First-principles data

r²SCAN run on rock-salt MnN (space group Fm-3m) finished: largest atomic moment = 3.30 μB, magnetisation = 0.00 T, size of the spin polarisation at Fermi level = 0.00 %, lead of parallel spins over the best other order = -121 meV per magnetic atom; vs experiment: MnN (θ, tetragonally distorted rocksalt, I4/mmm): ordered moment 3.3 μB (for Mn, 298 K, neutron powder diffraction)
r²SCAN+rVV10 run on Sr₂F₅ (space group Ibam, orthorhombic) (remark: the magnetic order is undecided) finished: largest atomic moment = 0.36 μB, magnetisation = 0.12 T, size of the spin polarisation at Fermi level = 100 %, lead of parallel spins over the best other order = 0.0 meV per magnetic atom
r²SCAN run on DyGa (space group Cmcm) (remark: 4f moments left out) finished: largest atomic moment = 0.08 μB, magnetisation = 0.06 T, size of the spin polarisation at Fermi level = 38 %, lead of parallel spins over the best other order = 8 meV per magnetic atom; vs experiment: ordered moment 9.8 μB (for Dy, give or take 0.2, at 3 K, by neutron diffraction)
r²SCAN run on IrBe₄Cd₃Sn₈P₁₆ (space group I4̄, tetragonal) finished: largest atomic moment = 0.48 μB, magnetisation = 0.00 T, lead of parallel spins over the best other order = -39 meV per magnetic atom
r²SCAN run on RbNpO3 (space group Pm-3m) (remark: the magnetic order is undecided) finished: largest atomic moment = 1.84 μB, magnetisation = 0.29 T, size of the spin polarisation at Fermi level = 100 %, lead of parallel spins over the best other order = 2 meV per magnetic atom
r²SCAN+rVV10 run on BaN₂ (space group C2/c, monoclinic) finished: largest atomic moment = 0.21 μB, magnetisation = 0.00 T, size of the spin polarisation at Fermi level = 0.00 %, lead of parallel spins over the best other order = -24 meV per magnetic atom
r²SCAN run on Co5Al4Si (space group P4/mmm) (remark: the magnetic order is undecided) finished: largest atomic moment = 0.73 μB, magnetisation = 0.18 T, size of the spin polarisation at Fermi level = 60 %, lead of parallel spins over the best other order = 1 meV per magnetic atom
r²SCAN run on Sc16Co24Ir7Pd (space group C2/m) finished: largest atomic moment = 1.66 μB, magnetisation = 0.00 T, size of the spin polarisation at Fermi level = 0.00 %, lead of parallel spins over the best other order = -12 meV per magnetic atom
r²SCAN+rVV10 run on Ti3InN (space group Pm-3m) finished: largest atomic moment = 0.37 μB, magnetisation = 0.00 T, size of the spin polarisation at Fermi level = 0.00 %, lead of parallel spins over the best other order = -13 meV per magnetic atom
r²SCAN+U run on SrCu₂O₃ (space group Cmmm, orthorhombic) finished: largest atomic moment = 0.59 μB, magnetisation = 0.00 T, lead of parallel spins over the best other order = -167 meV per magnetic atom
r²SCAN run on higher manganese silicide Mn₄Si₇ finished: largest atomic moment = 0.67 μB, magnetisation = 0.00 T
r²SCAN run on Lu₁₂Y₁₁AgO₂₄(O₂)₁₂ (space group Cm, monoclinic) (remark: the magnetic order is undecided) finished: largest atomic moment = 0.58 μB, magnetisation = 0.03 T, lead of parallel spins over the best other order = 0.0 meV per magnetic atom
r²SCANh run on Zn8PdAl15O32 (space group C2/m) (remark: the magnetic order is undecided) finished: largest atomic moment = 0.57 μB, magnetisation = 0.02 T
r²SCAN run on PuIr₃B₂ (space group P6/mmm, hexagonal) finished: largest atomic moment = 4.93 μB, magnetisation = 0.00 T, size of the spin polarisation at Fermi level = 0.00 %, lead of parallel spins over the best other order = -9 meV per magnetic atom
r²SCAN run on Co₂RuSn₃ (space group Pmma, orthorhombic) finished: largest atomic moment = 1.47 μB, magnetisation = 0.00 T, size of the spin polarisation at Fermi level = 0.00 %, lead of parallel spins over the best other order = -41 meV per magnetic atom
r²SCAN run on Zr2Ti2C3 (space group R-3m) (remark: the magnetic order is undecided) finished: largest atomic moment = 0.17 μB, magnetisation = 0.00 T, size of the spin polarisation at Fermi level = 0.00 %, lead of parallel spins over the best other order = -2 meV per magnetic atom
r²SCAN+rVV10 run on Ir₃S₈ (space group R3̄, rhombohedral) finished: largest atomic moment = 0.21 μB, magnetisation = 0.00 T, lead of parallel spins over the best other order = -17 meV per magnetic atom
r²SCAN+U run on Sr15Cu8Ir8SbO48 (space group P1) (remark: the magnetic order is undecided) finished: largest atomic moment = 1.13 μB, magnetisation = 0.08 T, lead of parallel spins over the best other order = -13 meV per magnetic atom
r²SCAN run on Mg₈FeAl₁₅O₃₂ (space group R3̄m, rhombohedral) (remark: the magnetic order is undecided) finished: largest atomic moment = 3.95 μB, magnetisation = 0.11 T, lead of parallel spins over the best other order = 0.0 meV per magnetic atom
r²SCAN run on Fe21Al2B6 (space group Fm-3m) finished: largest atomic moment = 3.05 μB, magnetisation = 1.91 T, size of the spin polarisation at Fermi level = 28 %, lead of parallel spins over the best other order = 47 meV per magnetic atom
r²SCAN+U run on ordered Mg₀.₇₅Hg₀.₂₅FeP₄O₁₂ (space group P2, monoclinic) finished: largest atomic moment = 3.47 μB, magnetisation = 0.00 T, lead of parallel spins over the best other order = -2 meV per magnetic atom
r²SCAN run on Co₂Ni₃ (space group I4/mmm, tetragonal) finished: largest atomic moment = 2.01 μB, magnetisation = 1.29 T, size of the spin polarisation at Fermi level = 63 %, lead of parallel spins over the best other order = 33 meV per magnetic atom; vs experiment: Ni0.6Co0.4 (alloy, fcc, Fm-3m): saturation magnetisation 1.16 T
r²SCAN run on LiSr2Fe2N3 (space group C2/c) finished: largest atomic moment = 2.44 μB, magnetisation = 0.00 T, lead of parallel spins over the best other order = -423 meV per magnetic atom
r²SCAN+U run on FeTa₃S₆ (space group P6₃22, hexagonal) finished: largest atomic moment = 3.43 μB, magnetisation = 0.23 T, size of the spin polarisation at Fermi level = 26 %, lead of parallel spins over the best other order = 7 meV per magnetic atom
r²SCAN+U run on Cu₂MgV₂O₈ (space group P1̄, triclinic) finished: largest atomic moment = 0.67 μB, magnetisation = 0.00 T, lead of parallel spins over the best other order = -1 meV per magnetic atom
r²SCAN run on Mn₅Ir₂ (space group C2/m, monoclinic) (remark: the magnetic order is undecided) finished: largest atomic moment = 3.69 μB, magnetisation = 0.00 T, size of the spin polarisation at Fermi level = 0.00 %
r²SCAN+U run on Zr9VO20 (space group P1) (remark: the magnetic order is undecided) finished: largest atomic moment = 0.80 μB, magnetisation = 0.03 T, lead of parallel spins over the best other order = 0.0 meV per magnetic atom
r²SCAN run on cubic BaMoO₃ finished: largest atomic moment = 0.82 μB, magnetisation = 0.00 T, size of the spin polarisation at Fermi level = 0.00 %, lead of parallel spins over the best other order = -112 meV per magnetic atom
r²SCAN run on Co₅Pt₄ (space group I4/mmm, tetragonal) finished: largest atomic moment = 2.17 μB, magnetisation = 1.15 T, size of the spin polarisation at Fermi level = 69 %, lead of parallel spins over the best other order = 96 meV per magnetic atom
r²SCAN run on Li4IrO4 (space group I4/m) finished: largest atomic moment = 1.26 μB, magnetisation = 0.00 T, lead of parallel spins over the best other order = -9 meV per magnetic atom
r²SCAN run on V16SbSe15 (space group Cm) finished: largest atomic moment = 2.38 μB, magnetisation = 0.00 T, size of the spin polarisation at Fermi level = 0.00 %, lead of parallel spins over the best other order = -199.5 meV per magnetic atom
r²SCANh run on Ba16FeSc7Mo8O48 (space group I4/mmm) (remark: the magnetic order is undecided) finished: largest atomic moment = 3.47 μB, magnetisation = 0.12 T